{"formula": "Al5InP6", "sg": "Cm, no. 8", "xc": "LAK", "theoretical band gap [eV]": 2.15}
{"formula": "Nb3ReS4Se4", "sg": "P3m1", "case": "at 4 GPa", "xc": "optB88-vdW", "density of states within about 0.4 eV of the Fermi level [states/eV per atom]": 0.691, "spin polarisation near the Fermi level [%]": 2.90, "largest spin moment on one atom [μB]": 0.317}
{"formula": "Hg2SeTe", "sg": "R3m, no. 160", "xc": "CHGNet 0.3.0 (machine-learned potential)", "lowest optical phonon at the zone centre (negative if imaginary) [cm⁻¹]": 10.85}
{"formula": "Hg2STe", "sg": "P3m1, no. 156", "xc": "PBE", "lowest optical phonon at the zone centre (negative if imaginary) [cm⁻¹]": 15.05}
{"formula": "SnW2MoS8", "sg": "P3m1", "xc": "GFN1-xTB (tight binding)", "remark": "doubtful: it relaxed to a cell whose proportions differ from the given one's by over 8%", "lowest optical phonon at the zone centre (negative if imaginary) [cm⁻¹]": 12.99}
{"formula": "Ga2Cu4O7", "sg": "P63/mmc, no. 194", "xc": "r2SCAN", "magnetic moment [μB per atom]": 0.31}
{"formula": "Zn9ScLu2", "sg": "P-3m1, no. 164", "xc": "PET-OMAD-S (machine-learned potential)", "bulk modulus [GPa]": 77}
{"formula": "GaIn3P3As", "sg": "Pmm2, no. 25", "xc": "HSE06@PBE", "theoretical smallest direct gap [eV]": 1.157}
{"formula": "Cd2Mg3O5", "sg": "Immm, no. 71", "case": "(001) biaxial strain, ε_∥ = +3%, ε_⊥ = 0", "xc": "PBEsol", "mean distance to the nearest neighbour [Å]": 2.186, "shortest distance from Cd to its first shell of neighbours [Å]": 2.291, "longest distance from Cd to its first shell of neighbours [Å]": 2.422}
{"formula": "ZrGeO4", "sg": "Cmmm, no. 65", "experiment": "ZrGeO4 (I41/a): bulk modulus 238 GPa (high-pressure angle-dispersive powder X-ray diffraction)", "xc": "rigid-ion Morse (force field)", "bulk modulus [GPa]": 275}
{"formula": "GdMnPb", "sg": "P63/mmc", "xc": "PBE", "remark": "not the ground state", "theoretical band gap [eV]": 0.00}
{"formula": "GeSi7", "sg": "C2/m, no. 12", "case": "-0.75% equibiaxial strain in (010)", "xc": "r2SCAN", "volume [Å³ per atom]": 20.2}
{"formula": "GaIn2BiO6", "sg": "R3, no. 146", "xc": "MACE-MPA-0+D3(BJ) (machine-learned potential)", "bulk modulus [GPa]": 139}
{"formula": "ZnMg2O3", "sg": "C2/m, no. 12", "xc": "PBEsol", "theoretical smallest direct gap [eV]": 3.057}
{"formula": "Sc2InGaO6", "sg": "R3", "case": "+3% uniaxial strain along [1-100]", "xc": "r2SCAN+D3(BJ)", "static dielectric constant": 16.7}
{"formula": "8H-SiC", "case": "+0.75% equibiaxial strain in (0001)", "experiment": "unstrained SiC (8-layer polytype, P63mc): volume 10.34 Å³/atom (diffraction)", "xc": "PBE", "volume [Å³ per atom]": 10.7}